Simulation summary

formula, space group, functional, bulk modulus B [GPa], experimental value
orthorhombic Sc5SbS4, Immm, r²SCAN, 95, -
CaSiO3-walstromite, -, r2SCAN+rVV10, 87, "CaSiO3 (perovskite, Pm-3m): bulk modulus 246 GPa (third-order Birch-Murnaghan fit, X-ray diffraction compression)"
ScCo3GeC, P6/mmm, r²SCAN, 211, -
orthorhombic V5GaC2, Immm, r²SCAN, 230, -
cubic ordered AlAs0.75P0.25, P-43m, r2SCAN+rVV10, 81, -
V5SiB2 T2 phase, -, r²SCAN, 240, -
MnFeAl, P4/nmm, r²SCAN, 108, -
Ba3Ga3TaSi2O14, P321, r²SCAN, 101, -
monoclinic Ba5Hg, C2/m, r²SCAN, 10, -
Rh2O3(II)-type Al2O3, -, r²SCAN, 256, Al2O3 (R-3c): bulk modulus 254 GPa
rhombohedral Mo2O3, R-3c, r²SCAN, 294, -
tetragonal CuGaGeS4, I-4, r2SCAN+rVV10, 56, -
K2SiAs2, Ibam, r²SCAN, 24, -
OsPS, P21/c, r2SCAN+rVV10, 212, -
tetragonal Y4SbTe3, I4/mmm, r2SCAN+rVV10, 67, -
Hf2ZnC, Cmcm, r²SCAN, 146, -
orthorhombic ZrIr, Cmcm, r²SCAN, 200, -
tetragonal Li2CaSiSe4, I-42m, r²SCAN, 39, -
SrLaTe2, P-3m1, r²SCAN, 45, -
monoclinic Hf3ZrN, Pm, r²SCAN, 137, -
orthorhombic AgZnInTe3, C222, r²SCAN, 45, -
rhombohedral YIn3S6, R3, r²SCAN, 80, -
KBePO4, Pna21, r²SCAN, 62, -
hexagonal ScMgIn, P-62m, r²SCAN, 62, -